Zr2Ge (I4/mcm) | HISS | bulk modulus: 136 GPa
CsSrInCl6 (P312) | vdW-DF3-opt2 | formation energy: -1.96 eV/atom
BaSr2O3 (Cmcm) | MACE-MPA-0 (machine-learned potential) | formation energy: -2.70 eV/atom
BeHg2STe2 (P3m1) | PBEsol (remark: without LO-TO splitting) | highest zone-center phonon frequency: 478 cm-1
Cd2Mn3SSe4 (R3m) | PBEsol+DMFT (remark: not the ground state) | theoretical band gap: 1.48 eV
Ca2SF2 (P-3m1) | r²SCAN+D3(BJ)-ATM | theoretical band gap: 4.04 eV
ellisite (Tl3AsS3) (R3m) | r2SCAN | density: 6.721 g/cm³ | mean distance to the nearest neighbour: 2.596 Å | lattice constant a: 9.709 Å | lattice constant c: 7.120 Å | mean distance from the As site to its 3 nearest neighbours: 2.260 Å; vs observed: density = 7.18 g/cm³ (ellisite, calculated from X-ray cell), a = 9.571, c = 6.989 Å (ellisite, hexagonal axes, X-ray diffraction)
WPd3 (I4/mmm), +1% uniaxial strain parallel to [110] | HISS | density of states within about 0.2 eV of the Fermi level: 0.447 states/eV per atom | mean Fermi velocity: 5.810 10⁵ m/s | energy relative to the unstrained cell: 1.342 meV/atom | uniaxial stress, positive in tension: 2.867 GPa
Ag4Ni (C2/m) | r2SCAN (remark: doubtful) | spin polarisation near the Fermi level: -46.86 % | highest zone-centre vibration of the computed cell: 223.0 cm⁻¹ | largest spin moment on one atom: 0.573 μB
La2NiP2 (I4/mmm), (100) biaxial strain, ε_∥ = +3%, ε_⊥ = 0 | CHGNet 0.3.0 (machine-learned potential) | lowest optical phonon at the zone centre (negative if imaginary): -27.27 cm⁻¹
NaMgSb (P4/nmm) | r2SCAN | volume: 27.4 Å³/atom; vs observed: volume = 27.57 Å³/atom (diffraction)
CdCN2 (I-42d), on the lattice of ZnCN2 | HSE06 (remark: doubtful: a control may not isolate what it is meant to, or may not be quite as described) | theoretical band gap: 3.72 eV